{"compound": "hexagonal Hf5Ga3", "space_group": "P6_3/mcm", "system": "+1.6% equibiaxial strain in (0001)", "method": "optB88-vdW", "average DOS within approximately ±0.4 eV of the Fermi level [states/eV per atom]": 0.802}
{"compound": "TeSeO4", "space_group": "Ima2", "system": "-3% biaxial strain in the (100) plane", "method": "DFT-PBEsol", "volume per atom [Å3/atom]": 14.5, "expt.": "unstrained TeSeO4 (P1): volume 15.14 Å³/atom (diffraction)"}
{"compound": "Sr2YScAu4Zn4", "space_group": "C2/m", "method": "DFT-r2SCAN", "average DOS within approximately ±0.4 eV of the Fermi level [states/eV per atom]": 0.642}
{"compound": "triclinic C9H8BrNO", "space_group": "P-1", "system": "pressure: 2 GPa", "method": "optPBE-vdW", "calculated direct band gap [eV]": 2.795}